First-principles data

| crystal | space group | case | method | remark | result | lab value |
|---|---|---|---|---|---|---|
| LiSeAsS | Cm, no. 8 | - | r2SCAN meta-GGA | - | formation energy -0.69 eV per atom | - |
| GdWO4 | Cmmm, no. 65 | - | HSE06 hybrid DFT | - | maximum spin magnetic moment on a single atom 6.843 μB | - |
| Ca3PbSe4 | P4/mmm | - | DFT (PBEsol) | - | bulk modulus 53 GPa | - |
| Cd3Zn3S2Se4 | P3m1, no. 156 | - | PET-MAD-S 1.6 (machine-learned potential) | - | volume per atom 24.6 Å³ per atom | - |
| CS14 | R-3m | +3% biaxial strain in the (0001) plane | r2SCAN meta-GGA | - | theoretical smallest direct gap 2.904 eV | - |
| Ir3Si4 | C2/m, no. 12 | - | r2SCAN meta-GGA | - | average distance from the Ir site to the atoms in its nearest-neighbour shell 2.626 Å | - |
| Co2NiCu2Al5 | Cm, no. 8 | constrained to the Ru2NiCu2Al5 lattice | r2SCAN meta-GGA | - | theoretical energy gap 0.00 eV | - |
| MgTiO3 | R-3c, no. 167 | - | SevenNet-l3i5 (machine-learned potential) | - | G_VRH 87.51 GPa; VRH-averaged elastic modulus E 227.1 GPa; C11 349.4 GPa; C12 173.7 GPa; C13 109.2 GPa; C33 247.2 GPa | - |
| BaRu2SiP | I4mm, no. 107 | - | PBEsol+DMFT | - | largest lasting magnetic moment of any d shell in the paramagnetic regime 0.000 μB; largest instantaneous d-shell moment m_inst 1.410 μB; quasiparticle mass enhancement 1.092 | - |
| 1T-SnSe2 | P-3m1, no. 164 | - | rev-vdW-DF2 | - | volume per atom 26.3 Å³ per atom | volume = 25.64 Å³/atom (diffraction) |
| NbRu8 | I4/mmm, no. 139 | - | PET-MAD-S 1.6 (machine-learned potential) | - | formation energy 0.05 eV per atom | - |
| PdGe3P4 | I-42m, no. 121 | - | r2SCAN meta-GGA | - | near-Fermi-level density of states (DOS, window half-width ≈ 0.2 eV) 0.032 states/eV per atom | - |
| BeZn3SSe3 | Cm | - | DFT (PBEsol) | - | volume per atom 20.2 Å³ per atom | - |
| C12H12N2Te2 | P-1, no. 2 | +3% [001] uniaxial strain | rVV10 | - | reciprocal of the direction-averaged inverse hole effective mass 1.123 m_e; E_strained − E_unstrained 0.294 meV per atom; uniaxial stress σ (positive in tension) 0.273 GPa | - |
| Bi3SbSe2Te4 | Pm, no. 6 | - | r2SCAN+D3(BJ) | - | strong-absorption onset (α = 10 μm⁻¹) 1.324 eV; reflectance at 589 nm 58.73 %; index of refraction n for 589 nm light 6.105; index of refraction n for 193 nm light 0.956; extinction coefficient k at 193 nm 1.082 | - |
| ZrTiMoPd | P4mm, no. 99 | - | DFT (PBEsol) | - | near-Fermi-level density of states (DOS, window half-width ≈ 0.2 eV) 0.657 states/eV per atom; average Fermi velocity 3.481 10⁵ m/s | - |
| Li7TaO6 | R3, no. 146 | - | HSE06 hybrid DFT | - | volume per atom 9.1 Å³ per atom | - |
| GaAl3P3Bi | R3m, no. 160 | - | HISS+SOC | - | effective mass of electrons 0.26 m_e | - |
| TaOF2 | P4/mmm, no. 123 | - | MS0 | - | volume per atom 15.9 Å³ per atom | - |
| C14H24Si2 | C2/m | at 0.5 GPa | rVV10 | - | volume per atom 9.2 Å³ per atom | C14H24Si2 (C2/m) at ambient pressure: volume = 10.27 Å³/atom (173 K, diffraction) |
| RbKNaSb | P-6m2, no. 187 | - | r2SCAN meta-GGA | - | theoretical energy gap 0.77 eV | - |
| Co4Ga3Pb | P4/mmm | - | OFR2 | doubtful: it includes the strain energy of another functional's geometry | formation energy -0.01 eV per atom | - |
| GeAs2 | Pa-3 | - | DFT (PBEsol) | - | reflectance at 589 nm 56.84 %; index of refraction n for 589 nm light 3.489; extinction coefficient k at 589 nm 3.491; index of refraction n for 193 nm light 0.872; extinction coefficient k at 193 nm 2.720 | - |
| HfZr3Pb2As2 | P3m1, no. 156 | constrained to the HfZr3Sb2As2 lattice | optB88-vdW | - | near-Fermi-level density of states (DOS, window half-width ≈ 0.2 eV) 0.781 states/eV per atom | - |
| NaO2Cl | C2/c, no. 15 | - | AM05 | - | reciprocal of the direction-averaged inverse hole effective mass 4.139 m_e | - |
| MgGeO3 | R3, no. 146 | ordered, space group R3, 88% unlike pairs | HSE06 hybrid DFT | - | theoretical energy gap 4.68 eV | MgGeO3 (Pbca): optical gap = 5.68 eV (polycrystal, 295 K, diffuse reflectance) |
| CsRbK2Sr4Bi4 | I4mm, no. 107 | - | DD-PBE0 | - | strong-absorption onset (α = 10 μm⁻¹) 2.159 eV; reflectance at 589 nm 28.30 %; index of refraction n for 589 nm light 3.213; extinction coefficient k at 589 nm 0.418; index of refraction n for 193 nm light 1.083; extinction coefficient k at 193 nm 1.078 | - |
| Sn3GeO8 | C222 | - | SG4 | - | volume per atom 12.9 Å³ per atom | - |
| Eu4Sb2O | I4/mmm, no. 139 | - | HSEsol | - | theoretical energy gap 0.00 eV | - |
| MnNi5Cu6 | Immm | at 9 GPa | r2SCAN meta-GGA | - | a 3.488 Å; b lattice parameter 7.036 Å; c-axis length 10.47 Å; volumetric mass density 9.428 g/cm³; mean distance to the closest neighbouring atom 2.445 Å; shortest Ni–neighbor distance in the first coordination shell 2.437 Å | - |
| SrMoO4 | I41/a | at 16 GPa | HSE06 hybrid DFT | - | volume per atom 12.6 Å³ per atom | SrMoO4 (I41/a) at ambient pressure: volume = 14.71 Å³/atom (diffraction) |
| La6Co2Mn | P-31m | - | SOGGA | doubtful | near-Fermi-level density of states (DOS, window half-width ≈ 0.2 eV) 0.983 states/eV per atom | - |